* Fe2CoMn (Cmcm): DFT (PBEsol) average volume per atom 9.9 Å³ per atom
* SnSb₂S₂Te₂, freestanding sheet: DFT (PBEsol) computed band gap Eg 0.43 eV
* ordered Ba₀.₂₅Ca₀.₇₅O (C2/m), (010)-plane biaxial strain: -2.25%: PBE+D3(BJ) average volume per atom 15.4 Å³ per atom
* ordered AlP₀.₂₅As₀.₇₅ (P3m1): DFT (PBE) hole effective mass mh* harmonically averaged over directions 0.304 m0, polycrystalline shear modulus in the Voigt-Reuss-Hill approximation 40.21 GPa, E_Hill 101.4 GPa, single-crystal elastic constant C11 130.1 GPa, single-crystal elastic constant C12 47.69 GPa
* In2TeS (R-3m): DFT (PBEsol) average volume per atom 25.4 Å³ per atom
* Ti (Im-3m): DFT (PBEsol) average volume per atom 16.5 Å³ per atom; vs observed: volume 17.68 Å³/atom (298 K, diffraction)
* cesium molybdenum sodium fluoride Cs₂MoNaF₆ (Fm3̄m): PW91 maximum site-projected spin moment 2.517 μB
* Mo3WS8, sheet: DFT (PBE) average nearest-neighbor distance 2.419 angstrom, geometric thickness (center to center of the outermost atoms) 3.473 angstrom, unit-cell parameter a 6.375 angstrom, cell length b 11.45 angstrom, average distance from the S site to its 3 nearest neighbors 2.446 angstrom
* TiCo₂Hg intermetallic (Fm3̄m), constrained to the TiCo₂Sn lattice: DFT (PBE) net magnetic moment μ 0.00 μ_B/atom
* Re₃S₄Cl (P1̄), (001)-plane biaxial strain: -1.5%: PBE+D3(BJ) average volume per atom 19.8 Å³ per atom
* Zr2WMo3N6 (P3m1): DFT (PBEsol) computed band gap Eg 0.00 eV
* B20 RuGe (P2₁3), under 6 GPa pressure: DFT (PBE) average volume per atom 14.1 Å³ per atom
* SrAu₅ intermetallic (P6/mmm): PET-OMat-S (machine-learned potential) average volume per atom 21.9 Å³ per atom; vs observed: volume 21.10 Å³/atom (diffraction)
* AuTeI (P2₁/c), (010)-plane biaxial strain: -1.5%: PBE0@PBE computed band gap Eg 1.77 eV; vs observed: unstrained AuTeI (P21/c): optical gap 0.9 eV (approximate value, spectral reflectance)
* V (Im-3m), +1.5% biaxial strain in the (110) plane: r2SCAN meta-GGA density of electronic states g(E) within roughly 0.2 eV on either side of the Fermi level 1.677 states/eV per atom, Fermi velocity averaged over the Fermi surface 4.057 10⁵ m/s, energy relative to the unstrained structure 2.490 meV/atom, avg. in-plane stress (+ = tension) 1.885 GPa
* Sr2GeMnO6 (P-3m1), on the lattice of Sr2PbMnO6: DFT (PBEsol) maximum site-projected spin moment 2.468 μB
* yttrium scandium indium nitride YScInN₃ (C2/m), under 4 GPa pressure: r2SCAN meta-GGA CBM effective mass 0.43 m0
* titanium bismuth iron oxide TiBiFe₂O₆ (R3): CHGNet 0.3.0 (machine-learned potential) (remark: without LO-TO splitting) ω_max(Γ) 587 1/cm
* ordered Ga₀.₇₅Al₀.₂₅P₀.₇₅As₀.₂₅ (Cm), under uniaxial strain of +3% in the [010] direction, other dimensions fixed: WC hole effective mass mh* harmonically averaged over directions 0.185 m0, energy relative to the unstrained structure 8.631 meV/atom, uniaxial stress (tension positive) 4.311 GPa
* scandium iron chloride ScFeCl₆, freestanding sheet, -1% in-plane biaxial strain: PW91 maximum site-projected spin moment 3.880 μB
* rutile TiO2 (P42/mnm), +1.2% biaxial strain in the (001) plane: DFT (PBE) average volume per atom 10.9 Å³ per atom; vs observed: unstrained TiO2 (P42/mnm): volume 10.41 Å³/atom (diffraction)
* CoMgCr4O8 (F-43m): AM05 (remark: not the ground state) maximum site-projected spin moment 2.802 μB
* AgCrS2 (R3m): PBEsol+U maximum site-projected spin moment 2.975 μB; vs observed: ordered moment 2.66 μB (for Cr, 1.5 K, neutron powder diffraction)
* Mg2CdZnSe4 (Pm): DFT (PBEsol) formation energy per atom -0.90 eV/atom